Measurements on SiO2 (P42/mnm) at ambient pressure find an optical gap of 8.75 eV (single crystal, 290 K, optical absorption threshold). Calculations on α-quartz SiO$_2$ in P3$_2$21, trigonal (P = 1.5 GPa) with HSE06 yield a computed E$_g$ (direct) of 8.129 eV.
With PBEsol, we obtain for AlPS$_3$Se in P1, triclinic a computed E$_g$ (direct) of 2.008 eV.
When LaFeO3 (Pnma) is measured, the ordered moment is 4 μB (for Fe, 290 K, neutron powder diffraction). With HSE06, we obtain for cubic LaFeO3 in Pm-3m a frequency of the highest optical mode at Γ in the computed cell of 821.1 1/cm and a maximum spin magnetic moment on a single atom of 4.168 μB.
Calculations on Cd$_6$MgS$_7$ in R3m, rhombohedral with TASK yield a directionally averaged hole effective mass (harmonic mean) of 0.580 m_e.
Calculations on GaAl$_2$BAs$_4$ in Pmm2, orthorhombic with PBEsol yield a directionally averaged hole effective mass (harmonic mean) of 0.177 m_e, a Hill-averaged shear modulus G$_H$ of 49.26 GPa, an E$_{Hill}$ of 122.8 GPa, a VRH Poisson's ratio of 0.246 and an estimated Vickers hardness (empirical correlation) of 7.438 GPa.
Calculations on BaRh$_2$Ga$_3$ in P6/mmm, hexagonal with SevenNet-0 (machine-learned potential) yield an atomic volume of 20 Å3/atom.
Calculations on LuPd$_2$Ga$_2$ in I4/mmm, tetragonal with MS2 (remark: doubtful: it includes the strain energy of another functional's geometry) yield a ΔH$_f$ of -0.8 eV per atom.
With r2SCAN, we obtain for Zr$_2$ZnAl$_3$ in P6$_3$/mmc, hexagonal a phonon resistivity ρ$_{ph}$ perpendicular to c at room temperature of 33.60 μΩ·cm, a c-axis electron-phonon resistivity at room temperature of 21.97 μΩ·cm, an EPC constant λ of 0.172 and an electron MFP at room temperature of 8.804 nm.
Calculations on MgCuInS$_3$ in Cm, monoclinic with r2SCAN yield a mean nearest-neighbour (NN) distance of sulfur for a coordination number of 4 of 2.420 Å.
Calculations on Ta$_4$WC$_2$N$_3$ in P3m1, trigonal with PBEsol yield an atomic volume of 11 Å3/atom.
With r²SCAN+rVV10, we obtain for Mo3WSSe7 in Pm a computed E$_g$ of 1.0 eV.
In experiments on GeTe (Fm-3m), the volume is 27.27 Å³/atom (diffraction). With mBEEF, we obtain for alpha-GeTe in R3m an atomic volume of 27 Å3/atom.
With PET-MAD-S 1.6 (machine-learned potential), we obtain for Cu2In4SbPTe4 in C222 (remark: without LO-TO splitting) a highest-frequency Γ mode without LO–TO splitting of 297 1/cm.
With MS0, we obtain for ordered KBr$_{0.75}$Cl$_{0.25}$ in Imm2, orthorhombic an alloy formation enthalpy from the P63/mmc parent compounds KCl and KBr of 3.898 meV atom⁻¹.
Calculations on CaP$_4$ in P2$_1$/c, monoclinic with WC (remark: doubtful: the gap is so narrow that the bands may be inverted) yield a CBM effective mass of 0.72 m_e.
Calculations on Si2S3O in C2 (+1% biaxial strain in the (010) plane) with PBEsol yield an atomic volume of 20 Å3/atom.
Calculations on Sr$_2$Mn$_2$OTe$_2$F$_2$ in I4/mmm, tetragonal with HISS yield a CBM effective mass of 0.53 m_e.
Calculations on Ba4Mg3ZnAl2 in Cm with r2SCAN yield a ΔH$_f$ of -0.1 eV per atom.
Calculations on Sr$_2$Ag$_3$In in Cm, monoclinic with r2SCAN yield a lattice parameter along the a axis of 11.21 Å, a b of 4.857 Å, a cell parameter along the c axis of 7.942 Å, a volumetric mass density of 6.366 g/cm^3, a ⟨d$_{NN}$⟩ of 2.988 Å and a mean nearest-neighbour (NN) distance of strontium for a coordination number of 16 of 3.630 Å.
Calculations on HfZrGeN in P-6m2 with LAK yield a ΔH$_f$ of -1.1 eV per atom.
Calculations on hcp Ti with r2SCAN yield a lowest optical phonon frequency at Γ (imaginary shown as negative) of 147.1 1/cm.
Calculations on BaAg$_2$ZnSn in Imm2, orthorhombic with LDA (remark: doubtful: it includes the strain energy of another functional's geometry) yield a ΔH$_f$ of -0.3 eV per atom.
Measurements on CdS0.6Te0.4 (alloy) find an optical gap of 1.54 eV (film, direct allowed transition, Tauc plot). With HSE06, we obtain for ordered CdS$_{0.6}$Te$_{0.4}$ in I-4m2, tetragonal (under uniaxial strain of -2.25% in the [001] direction) a computed E$_g$ of 1.4 eV.
With LDA, we obtain for ScWF6 in Fm-3m an atomic volume of 16 Å3/atom.
Experimentally, unstrained AgAlTe2 (I-42d) has a band gap of 2.3 eV. With HISS+SOC, we obtain for chalcopyrite AgAlTe$_2$ (+1.6% isotropic strain within the (110) plane) a computed E$_g$ of 2.1 eV.
With LDA, we obtain for Cu$_4$Co$_4$Pt$_2$MnNi in I4/mmm, tetragonal (remark: doubtful: it includes the strain energy of another functional's geometry) a ΔH$_f$ of 0.2 eV per atom.
Calculations on In$_4$GaAs$_3$Sb$_2$ in R3m, rhombohedral (+1% isotropic strain within the (11-20) plane) with PBEsol yield a strain energy E$_s$ of 1.648 meV atom⁻¹ and a mean in-plane stress (negative in compression) of 0.885 GPa.
Calculations on HHgCl$_3$ in P-1, triclinic with SCAN+rVV10 yield a ΔH$_f$ of -0.7 eV per atom.
With r2SCAN, we obtain for Fe$_6$Co$_4$MnNi in C2/m, monoclinic (remark: without LO-TO splitting) a highest-frequency Γ mode without LO–TO splitting of 331 1/cm.
With TM, we obtain for ZnSn in C2/m (remark: doubtful) an average v$_F$ of 13.13 10⁵ m/s.
Calculations on CdPbGeO4 in Pmc21 with MN15-L yield a density of electronic states g(E) within roughly 0.4 eV on either side of the Fermi level of 0.094 states/eV per atom.
Calculations on Nb2V3Al in R-3m (+2.4% biaxial strain in the (11-20) plane) with r2SCAN yield a density of electronic states g(E) within roughly 0.2 eV on either side of the Fermi level of 0.994 states/eV per atom, a strain energy E$_s$ of 13.03 meV atom⁻¹ and a mean in-plane stress (negative in compression) of 5.524 GPa.